DFT results

Task: estimate the HSE06@PBE result for elemental silicon (space group C2/m).
Answer: calculated band gap 0.79 eV
In the lab, Si (Fd-3m) shows a band gap of 1.09 eV (300 K, thermal gap).

Q: What does PBE+D3(BJ) give for InAlP2 (space group R3m)?
A: The calculated widest gap near the Fermi level is 1.194 eV and the calculated gap between filled and empty levels is 1.194 eV.
Experiment gives Al0.5In0.5P (alloy, F-43m) a smallest direct gap of 2.69 eV (film, 5 K).

Q: What does PBEsol give for Ca<sub>4</sub>In<sub>2</sub>N (space group I4<sub>1</sub>/amd)?
A: The lattice constant a is 4.858 Å and the lattice constant c is 28.66 Å.
In experiments on Ca4In2N (I41/amd), a = 4.911, c = 29.077 Å (powder diffraction).

Task: estimate the PET-OMat-S (machine-learned potential) result for the (100) surface of MnP-type NiSi (space group Pnma) (10.3 Å film).
Answer: surface energy 1.97 J/m²